DFT results

PBEsol+DMFT run on trigonal Ti₂CoPd₂Si₄ (space group P3̄m1, trigonal) finished: largest persistent d-electron local moment in the paramagnet = 0.193 Bohr magnetons, maximum instantaneous local moment of a d shell = 1.628 Bohr magnetons, m*/m_band = 1.150
rev-vdW-DF2 run on monoclinic HfPtSnS₆ (space group Cm, monoclinic) finished: formation enthalpy = -0.88 eV atom⁻¹
LDA run on RhSn2 (space group Cmce), +2% biaxial strain in the (010) plane, other dimensions held finished: computed bandgap energy = 0.00 eV [experiment: unstrained RhSn2 (C16, I4/mcm): band gap = 0 eV (a metal, no gap)]
PBEsol run on orthorhombic Pd₂B (space group Pnnm, orthorhombic) finished: V/N = 12.4 A^3/atom [experiment: volume = 12.47 Å³/atom (diffraction)]
PBEsol run on CaNiO2 (space group P4/mmm), at 12 GPa finished: V/N = 10.3 A^3/atom
HSE06 run on monoclinic NaTlAs (space group C2/m, monoclinic) finished: computed bandgap energy = 0.00 eV
HSE06 run on tetragonal ZrPd₂In (space group P4/mmm, tetragonal) finished: C13 = 86.08 GPa, C33 = 166.6 GPa, C44 = 27.97 GPa, Poisson's ratio (Voigt–Reuss–Hill average) = 0.360, longitudinal wave velocity of the polycrystalline aggregate = 4.228 km/s, S-wave velocity of the polycrystalline material = 1.977 km/s
PBEsol run on tetragonal MnFeZrGe₂ (space group I4̄m2, tetragonal), 3 GPa finished: volume change = -1.737 %
MS0 run on tetragonal Mn₂Ni₄SiGe (space group P4/mmm, tetragonal) finished: magnetic moment = 1.22 μ_B/atom
PET-OMat-S (machine-learned potential) run on cubic MgCr₅Se₈ (space group F4̄3m, cubic) finished: formation enthalpy = -0.59 eV atom⁻¹
HSE06 run on Hg2PbS3 (space group P-3m1) finished: computed bandgap energy = 0.00 eV
HSE06 run on In6WO12 (space group R-3), +2.4% biaxial strain in the (10-10) plane finished: computed E_g (direct) = 3.582 eV, E_strain = 10.32 meV per atom, mean in-plane normal stress in the tension-positive convention = 5.534 GPa